Tl2CrO4 (Pnma): calculated and measured properties

Volume. Calculations give 17.96 Å³/atom with DFT (r2SCAN) and 17.22 Å³/atom with r2SCAN+rVV10. In the lab it is 17.92 Å³/atom (diffraction) and 17.91 Å³/atom (diffraction).

Formation energy. Calculations give -1.558 eV/atom with r2SCAN+rVV10 and -1.541 eV/atom with DFT (r2SCAN). In the lab it is -957 kJ/mol, or -1.42 eV/atom (formation enthalpy, orthorhombic, 298 K) and -225.8 kcal/mol, or -1.399 eV/atom (formation enthalpy, 298 K).

Density. Calculations give 6.93 g/cm³ with DFT (r2SCAN) and 7.23 g/cm³ with r2SCAN+rVV10. In the lab it is 6.91 g/cm³ and 6.94 g/cm³.